Calculated properties

When CoCu3Al8 [C2] (+1.5% biaxial strain in the (001) plane) is calculated with DFT (PBEsol), the lattice parameter along the a axis is 7.680 Å, the length of lattice vector b is 6.060 Å, the unit-cell parameter c is 7.574 Å, the ρ is 4.497 g/cm^3, the nearest-neighbor distance averaged over all atoms is 2.453 Å and the shortest Al nearest-neighbour distance is 2.450 Å.

In experiments on unstrained Ni2MnSn (L2_1, Fm-3m), a = 6.052 Å. When Heusler Ni2MnSn (-0.75% equibiaxial strain in (111)) is calculated with DFT (PBEsol), the lattice parameter along the a axis is 5.944 Å, the ρ is 9.206 g/cm^3, the nearest-neighbor distance averaged over all atoms is 2.565 Å, the shortest Mn nearest-neighbour distance is 2.563 Å, the longest Mn bond length in the first coordination shell is 2.606 Å and the out-of-plane strain normal to (111) is 0.557 %.

We ran DFT (r2SCAN) on tetragonal KIn2CP [No. 99] (-0.75% equibiaxial strain in (110)) and found that its lattice parameter along the a axis is 4.293 Å, its unit-cell parameter c is 6.852 Å, its ρ is 4.099 g/cm^3, its nearest-neighbor distance averaged over all atoms is 2.491 Å, its shortest P nearest-neighbour distance is 2.700 Å and its longest P bond length in the first coordination shell is 2.700 Å.

We ran PBE+U on KLi4VO5 [P-1] and found that its lattice parameter along the a axis is 5.601 Å, its length of lattice vector b is 5.872 Å and its unit-cell parameter c is 8.308 Å.

In the lab, AuAgZn2 (Fm-3m) shows a = 6.296 Å (diffraction). When AuAgZn2 [Fm-3m] is calculated with DFT (PBE), the lattice parameter along the a axis is 6.362 Å, the ρ is 11.24 g/cm^3 and the nearest-neighbor distance averaged over all atoms is 2.755 Å.

We ran DFT (PBEsol) on hexagonal Ge3Si3N8 [No. 174] (-1.6% equibiaxial strain in (0001)) and found that its lattice parameter along the a axis is 7.708 Å, its unit-cell parameter c is 3.016 Å, its ρ is 4.432 g/cm^3, its nearest-neighbor distance averaged over all atoms is 1.752 Å, its shortest Si nearest-neighbour distance is 1.717 Å and its longest Si bond length in the first coordination shell is 1.750 Å.

We ran DFT (PBEsol) on orthorhombic In3AsSb2 [No. 44] (+2.25% equibiaxial strain in (001)) and found that its lattice parameter along the a axis is 4.615 Å, its length of lattice vector b is 13.84 Å, its unit-cell parameter c is 6.195 Å, its ρ is 5.566 g/cm^3, its nearest-neighbor distance averaged over all atoms is 2.719 Å and its shortest In nearest-neighbour distance is 2.655 Å.

We ran DFT (LDA) on rhombohedral B2NP [No. 160] and found that its lattice parameter along the a axis is 2.876 Å, its unit-cell parameter c is 14.34 Å, its ρ is 3.231 g/cm^3, its nearest-neighbor distance averaged over all atoms is 1.673 Å, its shortest P nearest-neighbour distance is 1.836 Å and its longest P bond length in the first coordination shell is 1.950 Å.

In the lab, GeO2 (P42/mnm) shows a = 4.396 Å (298 K, X-ray powder diffraction) and a density of 6.239 g/cm³ (α, tetragonal, 293 K). We ran DFT (LDA) on rutile germanium(IV) oxide and found that its lattice parameter along the a axis is 4.384 Å, its unit-cell parameter c is 2.872 Å, its ρ is 6.296 g/cm^3, its nearest-neighbor distance averaged over all atoms is 1.874 Å, its shortest O nearest-neighbour distance is 1.874 Å and its longest O bond length in the first coordination shell is 1.895 Å.

When trigonal VAsCl [No. 156] (+3% equibiaxial strain in (0001)) is calculated with PBE+D3(BJ), the lattice parameter along the a axis is 3.276 Å, the unit-cell parameter c is 17.48 Å, the ρ is 4.945 g/cm^3, the nearest-neighbor distance averaged over all atoms is 2.440 Å, the shortest V nearest-neighbour distance is 2.410 Å and the longest V bond length in the first coordination shell is 2.511 Å.

When monoclinic Al4AsSb3 [No. 8] (0.5 GPa) is calculated with DFT (r2SCAN), the lattice parameter along the a axis is 14.16 Å, the length of lattice vector b is 4.274 Å, the unit-cell parameter c is 7.397 Å, the ρ is 4.130 g/cm^3, the nearest-neighbor distance averaged over all atoms is 2.565 Å and the ⟨d⟩ from the Al site to its 4 NNs is 2.618 Å.

When trigonal Ge2SbGaTe5 [No. 156] is calculated with rVV10, the lattice parameter along the a axis is 4.272 Å, the unit-cell parameter c is 17.07 Å, the ρ is 6.000 g/cm^3 and the nearest-neighbor distance averaged over all atoms is 2.965 Å.

We ran DFT (r2SCAN) on Zr3TiZn8 [R3m] (+2.25% uniaxial strain along [0001]) and found that its lattice parameter along the a axis is 5.117 Å, its unit-cell parameter c is 25.80 Å, its ρ is 7.192 g/cm^3, its nearest-neighbor distance averaged over all atoms is 2.711 Å, its shortest Zr nearest-neighbour distance is 2.994 Å and its longest Zr bond length in the first coordination shell is 3.263 Å.

As measured, unstrained BaTiO3 (perovskite, P4mm) has a density of 6 g/cm³ (approximate). As measured, unstrained BaTiO3 (tetragonal, P4mm) has a = 3.994, c = 4.038 Å (powder, X-ray diffraction). When tetragonal barium metatitanate (-2.4% equibiaxial strain in (001)) is calculated with DFT (PBE), the lattice parameter along the a axis is 3.900 Å, the unit-cell parameter c is 4.488 Å, the ρ is 5.671 g/cm^3, the nearest-neighbor distance averaged over all atoms is 2.066 Å, the shortest O nearest-neighbour distance is 1.799 Å and the longest O bond length in the first coordination shell is 1.973 Å.

When monoclinic InGaTeSe [No. 10] is calculated with DFT (r2SCAN), the lattice parameter along the a axis is 7.172 Å, the length of lattice vector b is 4.180 Å, the unit-cell parameter c is 10.34 Å, the ρ is 6.288 g/cm^3, the nearest-neighbor distance averaged over all atoms is 2.886 Å and the conventional unit-cell parameter β is 90.44 °.

Experiment gives PdS (P42/m) a = 6.429, c = 6.608 Å (diffraction) and a density of 6.7 g/cm³ (300 K). When vysotskite (PdS) [P42/m] is calculated with DFT (PBE), the lattice parameter along the a axis is 6.508 Å, the unit-cell parameter c is 6.666 Å, the ρ is 6.515 g/cm^3, the nearest-neighbor distance averaged over all atoms is 2.347 Å and the shortest distance between palladium and a neighbouring atom is 2.336 Å.

We ran PBE+D3(BJ) on Nb2Mo2Se5Te3 [Pm] (+0.8% uniaxial strain along [001]) and found that its lattice parameter along the a axis is 5.939 Å, its length of lattice vector b is 3.416 Å, its unit-cell parameter c is 13.13 Å, its ρ is 7.201 g/cm^3, its nearest-neighbor distance averaged over all atoms is 2.607 Å and its shortest Mo nearest-neighbour distance is 2.541 Å.

We ran DFT (r2SCAN) on trigonal LaLuAl2O6 [No. 164] and found that its lattice parameter along the a axis is 3.541 Å, its unit-cell parameter c is 11.40 Å, its ρ is 6.221 g/cm^3, its nearest-neighbor distance averaged over all atoms is 1.939 Å, its shortest Lu nearest-neighbour distance is 2.255 Å and its longest Lu bond length in the first coordination shell is 2.255 Å.

We ran DFT (PBEsol) on tetragonal CsErSe4 [No. 125] (+0.8% strain applied along the [001] axis) (remark: not the ground state) and found that its lattice parameter along the a axis is 6.125 Å, its unit-cell parameter c is 9.061 Å, its ρ is 6.018 g/cm^3, its nearest-neighbor distance averaged over all atoms is 2.703 Å, its shortest Er nearest-neighbour distance is 2.942 Å and its longest Er bond length in the first coordination shell is 2.942 Å.

We ran DFT (PBEsol) on trigonal VW2CN2 [No. 156] and found that its lattice parameter along the a axis is 2.843 Å, its unit-cell parameter c is 8.294 Å, its ρ is 13.12 g/cm^3 and its nearest-neighbor distance averaged over all atoms is 2.133 Å.

When rhombohedral LiNbCl6 (lithium hexachloroniobate) [No. 148] is calculated with DFT (PBEsol), the lattice parameter along the a axis is 6.152 Å, the unit-cell parameter c is 16.74 Å, the ρ is 2.838 g/cm^3, the nearest-neighbor distance averaged over all atoms is 2.377 Å, the shortest Nb nearest-neighbour distance is 2.352 Å and the longest Nb bond length in the first coordination shell is 2.352 Å.

When rhombohedral Ag2Mg2CO [No. 160] (+0.8% equibiaxial strain in (0001)) is calculated with DFT (PBEsol), the lattice parameter along the a axis is 3.237 Å, the unit-cell parameter c is 29.71 Å, the ρ is 5.400 g/cm^3, the nearest-neighbor distance averaged over all atoms is 2.220 Å, the shortest Mg nearest-neighbour distance is 1.914 Å and the longest Mg bond length in the first coordination shell is 2.258 Å.

When monoclinic AlB2N3 [No. 8] (+2% strain applied along the [001] axis) is calculated with DFT (PBE), the lattice parameter along the a axis is 5.817 Å, the length of lattice vector b is 2.638 Å, the unit-cell parameter c is 7.198 Å, the ρ is 2.834 g/cm^3, the nearest-neighbor distance averaged over all atoms is 1.548 Å and the shortest B nearest-neighbour distance is 1.484 Å.

We ran DFT (PBEsol) on trigonal TiMoSeS [No. 156] (+0.75% strain applied along the [11-20] axis) and found that its lattice parameter along the a axis is 3.259 Å, its unit-cell parameter c is 6.587 Å, its ρ is 6.949 g/cm^3, its nearest-neighbor distance averaged over all atoms is 2.458 Å, its shortest Mo nearest-neighbour distance is 2.440 Å and its longest Mo bond length in the first coordination shell is 2.605 Å.